TiWCoAl5 (P4/mmm); EAM (force field); min. optical phonon freq. at Γ (imag. as negative) 87.94 1/cm
Ba2ZrSnO6 (Fm-3m), fixed Ba2TiSnO6 cell; GGA-PBEsol; min. optical phonon freq. at Γ (imag. as negative) -55.57 1/cm; direction-averaged optical dielectric constant 4.601; direction-averaged n(0) 2.145; linear birefringence (e-ray index minus o-ray index) 0.000
B2 TiCo (Pm-3m); PW91; D(E) averaged from about 0.2 eV below to about 0.2 eV above EF 0.926 states/eV per atom; average Fermi velocity 3.410 10⁵ m/s; spin polarization near EF 39.82 %; largest atomic spin magnetic moment 0.938 μ_B
BiSbSe2Cl2 (P21/m); PBE+D3(BJ) (remark: doubtful); hole eff. mass (directional harmonic avg.) 1.182 m0
Ir3Co5 (Fmm2), -3.6% biaxial strain parallel to (100); SevenNet-0 (machine-learned potential); atomic volume 11.9 Å³ per atom
MgZn3O4 (P3m1), +0.5% biaxial strain parallel to (0001); DFT-LDA; E_strain 0.378 meV/atom; average in-plane stress (tensile positive) 1.016 GPa
In3GaP3As (Imm2), Imm2 chemical order, 42% hetero-pairs; HSE06@PBE; computed electronic band gap 0.78 eV
TiCoIrAl (P4mm), fixed TiCoNiAl cell; GGA-PBE; D(E) averaged from about 0.2 eV below to about 0.2 eV above EF 0.628 states/eV per atom; average Fermi velocity 2.581 10⁵ m/s; Drude plasma energy ħω_p averaged over directions 3.057 eV; intraband plasma frequency ωp (E ∥ ab) 3.536 eV; Drude plasma frequency for light polarized along c 1.739 eV; bulk resistivity × MFP, directional mean 16.61 10⁻¹⁶ Ω m²
TiTaNb4N6 (P3m1); PET-OMat-S (machine-learned potential); atomic volume 10.8 Å³ per atom
InPtZn (Imma), uniaxial strain ε = +1.2% along [001]; PET-OMat-S (machine-learned potential); E_strain 0.969 meV/atom; σ (uniaxial, tension positive) 1.199 GPa
Janus SnSSe (P3m1), -0.5% biaxial strain parallel to (0001); PET-OMAD-S+D3(BJ) (machine-learned potential); E_strain 0.438 meV/atom; average in-plane stress (tensile positive) -0.602 GPa
NaLiMn4S8 (F-43m); GGA-PBE (remark: doubtful); D(E) averaged from about 0.4 eV below to about 0.4 eV above EF 0.471 states/eV per atom; spin polarization near EF -87.98 %
YInAlN3 (P21); GGA-PBEsol; unit cell dimension a 6.048 Å; b lattice parameter 5.330 Å; unit cell dimension c 6.057 Å; density 5.340 g/cc; avg. NN distance rNN 1.997 Å; conventional unit cell angle β 119.7 °
Zr2Se3S, sheet; DFT-LDA; formation enthalpy -1.42 eV atom⁻¹
hexagonal diamond Si, (0001) biaxial strain, ε∥ = -2.25%, ε⊥ = 0; MACE-MPA-0 (machine-learned potential) (remark: without LO-TO splitting); top zone-centre optical mode 451 1/cm [observed: unstrained Si (4-layer polytype, P63/mmc): highest zone-centre phonon 516 cm⁻¹ (powder, Raman at room temperature)]
Rb2PtC2 (P-3m1), on the lattice of K2PtC2; GGA-PBEsol (remark: doubtful); direction-averaged optical dielectric constant 7.887; direction-averaged n(0) 2.808
Fe2Co3PdNi2 (Pmm2), under +1.2% shear between [001] and [010]; MACE-MPA-0 (machine-learned potential); E_strain 0.619 meV/atom; stress in shear 1.386 GPa
AuAg2Sn (Ama2); GGA-PBE (remark: doubtful: it includes the strain energy of another functional's geometry); formation enthalpy -0.03 eV atom⁻¹
alpha-Sn (Fd-3m), at 2 GPa; WC; D(E) averaged from about 0.2 eV below to about 0.2 eV above EF 0.051 states/eV per atom
Sr2MgB2O6 (C2/m), +0.75% biaxial strain in the (010) plane; GGA-PBE; distance from O to its farthest first-shell neighbor 1.399 Å; strain component in the direction normal to (010) -0.292 %
Mg6Sb3As (R-3m); GGA-PBEsol; atomic volume 27.3 Å³ per atom
Ti2MoNi (P4/mmm); EAM (force field); G_Hill 59.96 GPa; polycrystalline Young's modulus (Hill) 157.3 GPa; stiffness matrix element C11 199.7 GPa; stiffness matrix element C12 112.6 GPa; stiffness matrix element C13 117.7 GPa; stiffness matrix element C33 164.9 GPa
Ga4TeSe2S (P3m1); PBE+D3(BJ); density 4.902 g/cc; avg. NN distance rNN 2.473 Å; unit cell dimension a 3.818 Å; unit cell dimension c 16.01 Å; Ga-site bond length averaged over the 4 nearest neighbours 2.491 Å
α-quartz SiO2 (P3221), +3% uniaxial strain along [1-100]; rigid-ion Morse (force field) (remark: without LO-TO splitting); top zone-centre optical mode 1050 1/cm [observed: unstrained SiO2 (P3221): highest zone-centre phonon 1157 cm⁻¹ (1.5 K, infrared reflectivity fit)]